formula  space group  system  functional  result  measured
orthorhombic YFe₂C₂  No. 70  -  DFT-PBE  cell length a 5.930 Å; b lattice parameter 8.408 Å; cell length c 8.997 Å  -
orthorhombic Ga₂PAs  No. 31  uniaxial strain ε = +0.8% along [010]  DFT-PBEsol  cell length a 3.925 Å; b lattice parameter 7.915 Å; cell length c 5.514 Å; crystallographic density D_x 4.756 g/cm³; avg. NN distance r_NN 2.380 Å; d_min(Ga–first shell) 2.361 Å  -
monoclinic Sb₂AsPO₁₀  No. 5  uniaxial strain ε = -0.75% along [001]  DFT-PBE  cell length a 6.857 Å; b lattice parameter 8.483 Å; cell length c 7.135 Å; crystallographic density D_x 4.510 g/cm³; avg. NN distance r_NN 1.721 Å; d_min(As–first shell) 1.707 Å  -
tetragonal Ba₂YTaO₆  No. 123  uniaxial strain ε = -2% along [110]  DFT-PBEsol  cell length a 5.912 Å; cell length c 4.229 Å; crystallographic density D_x 7.198 g/cm³; avg. NN distance r_NN 2.201 Å; d_min(Y–first shell) 2.114 Å; maximum distance from Y to its first-shell neighbors 2.262 Å  -
monoclinic TaNbW₂  No. 10  uniaxial strain ε = +1.5% along [010]  DFT-PBE  cell length a 2.793 Å; b lattice parameter 4.639 Å; cell length c 5.341 Å; crystallographic density D_x 15.63 g/cm³; avg. NN distance r_NN 2.788 Å; d_min(Ta–first shell) 2.792 Å  -
NbWMo2S8  Cm  at 6 GPa  PBE+D3(BJ)  cell length a 23.40 Å; b lattice parameter 3.140 Å; cell length c 5.443 Å; crystallographic density D_x 6.192 g/cm³; avg. NN distance r_NN 2.390 Å; d_min(Mo–first shell) 2.386 Å  -
Li2TaNbO6  R-3  -1.5% biaxial strain in the (0001) plane  DFT-PBE  cell length a 5.132 Å; cell length c 14.00 Å; crystallographic density D_x 5.985 g/cm³; avg. NN distance r_NN 1.975 Å; d_min(Ta–first shell) 1.995 Å; maximum distance from Ta to its first-shell neighbors 1.995 Å  -
layered LiNbO₂  -  -1% (0001) biaxial strain  DFT-PBE  cell length a 2.890 Å; cell length c 10.55 Å; crystallographic density D_x 5.736 g/cm³; avg. NN distance r_NN 2.122 Å; d_min(O–first shell) 2.116 Å; maximum distance from O to its first-shell neighbors 2.138 Å  unstrained LiNbO2 (hexagonal, P63/mmc): a = 2.906, c = 10.447 Å (X-ray powder diffraction)
KLuHf2O6  Amm2  at 8 GPa  DFT-PBEsol  cell length a 8.064 Å; b lattice parameter 5.595 Å; cell length c 5.730 Å; crystallographic density D_x 8.570 g/cm³; avg. NN distance r_NN 2.094 Å; average nearest-neighbor distance at the 12-coordinate Lu site 2.720 Å  -
trigonal Bi₆Te₅Se  No. 156  uniaxial strain ε = +2% along [1-100]  PBE+D3(BJ)  cell length a 4.451 Å; cell length c 23.44 Å; crystallographic density D_x 8.245 g/cm³; avg. NN distance r_NN 3.085 Å; d_min(Bi–first shell) 3.054 Å; maximum distance from Bi to its first-shell neighbors 3.258 Å  -
Ta3CN2  P-3m1  -  DFT-PBEsol  cell length a 2.952 Å; cell length c 17.36 Å; crystallographic density D_x 14.77 g/cm³; avg. NN distance r_NN 2.223 Å  -
orthorhombic GeSi₄C₄Sn  No. 44  -  DFT-PBE  cell length a 3.122 Å; b lattice parameter 18.04 Å; cell length c 4.652 Å; crystallographic density D_x 4.458 g/cm³; avg. NN distance r_NN 1.991 Å; d_min(C–first shell) 1.878 Å  -
tetragonal YAlN₂  No. 123  at 3 GPa  DFT-PBE  cell length a 3.249 Å; cell length c 4.564 Å; crystallographic density D_x 4.960 g/cm³; avg. NN distance r_NN 2.282 Å; average nearest-neighbor distance at the 6-coordinate Al site 2.292 Å  -
rhombohedral GeSi₉  No. 160  -  DFT-PBEsol  cell length a 3.859 Å; cell length c 47.23 Å; crystallographic density D_x 2.662 g/cm³; avg. NN distance r_NN 2.356 Å  -
monoclinic Hf₂Ti₃N₅  No. 12  -2.4% (001) biaxial strain  DFT-PBEsol  cell length a 9.910 Å; b lattice parameter 2.999 Å; cell length c 7.598 Å; crystallographic density D_x 9.601 g/cm³; avg. NN distance r_NN 2.106 Å; d_min(Ti–first shell) 2.074 Å  -
orthorhombic RuPt₂  No. 71  -  DFT-PBE  cell length a 2.770 Å; b lattice parameter 3.907 Å; cell length c 8.288 Å; crystallographic density D_x 18.19 g/cm³; avg. NN distance r_NN 2.728 Å  -
rhombohedral Al₂PAs  No. 160  -  DFT-PBEsol  cell length a 3.940 Å; cell length c 19.31 Å; crystallographic density D_x 3.068 g/cm³; avg. NN distance r_NN 2.391 Å; d_min(Al–first shell) 2.369 Å; maximum distance from Al to its first-shell neighbors 2.456 Å  -
In2GaAlS6  R3  R3 order with 75% unlike pairs  DFT-PBEsol  cell length a 6.340 Å; cell length c 16.96 Å; crystallographic density D_x 4.377 g/cm³; avg. NN distance r_NN 2.445 Å  -
tetragonal NbRuCoAl  No. 99  -1.6% (001) biaxial strain  DFT-PBEsol  cell length a 3.011 Å; cell length c 5.902 Å; crystallographic density D_x 8.686 g/cm³; avg. NN distance r_NN 2.563 Å; d_min(Co–first shell) 2.543 Å; (001) out-of-plane strain 1.596 %  -
alpha-Fe  -  -  DFT-PBEsol  cell length a 2.794 Å; crystallographic density D_x 8.503 g/cm³; avg. NN distance r_NN 2.420 Å  a = 2.866 Å (bcc, 293 K, high-purity iron), density 7.85 g/cm³ (bcc, 298 K)
beta-SbO₂  -  -  DFT-PBEsol  cell length a 12.07 Å; b lattice parameter 4.870 Å; cell length c 5.407 Å; crystallographic density D_x 6.647 g/cm³; avg. NN distance r_NN 2.006 Å; angle β between the conventional lattice vectors a and c 104.7 degrees  a = 12.057, b = 4.835, c = 5.384 Å (single crystal, single-crystal X-ray diffraction, on the paper's own axes); SbO2 (cervantite, Pna21): density 6.641 g/cm³ (calculated from X-ray cell)
orthorhombic HfZr₂GeO₈  No. 25  -  DFT-PBE  cell length a 3.541 Å; b lattice parameter 3.560 Å; cell length c 10.75 Å; crystallographic density D_x 6.880 g/cm³; avg. NN distance r_NN 2.018 Å  -
SrAl2Si2  P-3m1  -  DFT-PBE  cell length a 4.210 Å; cell length c 7.447 Å; crystallographic density D_x 2.873 g/cm³; avg. NN distance r_NN 2.668 Å  a = 4.19, c = 7.429 Å (trigonal CaAl2Si2-type, powder XRD)
trigonal FeNi₅  No. 164  uniaxial strain ε = -2.4% along [0001]  DFT-PBE  cell length a 2.510 Å; cell length c 11.96 Å; crystallographic density D_x 8.883 g/cm³; avg. NN distance r_NN 2.461 Å; d_min(Fe–first shell) 2.473 Å; maximum distance from Fe to its first-shell neighbors 2.510 Å  -
orthorhombic ZrTiSi₂  No. 25  -  DFT-PBE  cell length a 3.778 Å; b lattice parameter 3.874 Å; cell length c 4.485 Å; crystallographic density D_x 4.940 g/cm³; avg. NN distance r_NN 2.707 Å; d_min(Ti–first shell) 2.706 Å  -
monoclinic TaCu  No. 12  uniaxial strain ε = -1.5% along [100]  DFT-PBEsol  cell length a 12.29 Å; b lattice parameter 4.175 Å; crystallographic density D_x 13.59 g/cm³; avg. NN distance r_NN 2.487 Å; average Poisson strain 0.666 %  -
orthorhombic Nb₃Mo₃Al₂  No. 25  -  DFT (r2SCAN)  cell length a 5.060 Å; b lattice parameter 5.069 Å; cell length c 5.054 Å; crystallographic density D_x 7.950 g/cm³; avg. NN distance r_NN 2.587 Å  -
hexagonal ReRu₉  No. 187  -  DFT (LDA)  cell length a 2.679 Å; cell length c 21.12 Å; crystallographic density D_x 13.86 g/cm³; avg. NN distance r_NN 2.614 Å; d_min(Re–first shell) 2.639 Å; maximum distance from Re to its first-shell neighbors 2.679 Å  -
rhombohedral Sn₃Ge₃As₈  No. 146  uniaxial strain ε = -1% along [0001]  DFT-PBE  cell length a 12.73 Å; cell length c 7.775 Å; crystallographic density D_x 5.357 g/cm³; avg. NN distance r_NN 2.544 Å; d_min(Ge–first shell) 2.487 Å; maximum distance from Ge to its first-shell neighbors 2.546 Å  -
rhombohedral IrNiSi₄  No. 166  at 2.5 GPa  DFT-PBEsol  cell length a 3.899 Å; cell length c 19.13 Å; crystallographic density D_x 7.186 g/cm³; avg. NN distance r_NN 2.351 Å; average nearest-neighbor distance at the 8-coordinate Ir site 2.422 Å  -
monoclinic Ge₂Sb₂SeTe₄  No. 8  -1.6% (001) biaxial strain  DFT-PBEsol  cell length a 12.93 Å; b lattice parameter 5.843 Å; cell length c 9.353 Å; crystallographic density D_x 6.405 g/cm³; avg. NN distance r_NN 2.783 Å; d_min(Sb–first shell) 2.897 Å  -
InAlAsSb  R3m  -  DFT-PBEsol  cell length a 4.306 Å; cell length c 21.33 Å; crystallographic density D_x 4.923 g/cm³; avg. NN distance r_NN 2.611 Å; d_min(Al–first shell) 2.575 Å; maximum distance from Al to its first-shell neighbors 2.657 Å  -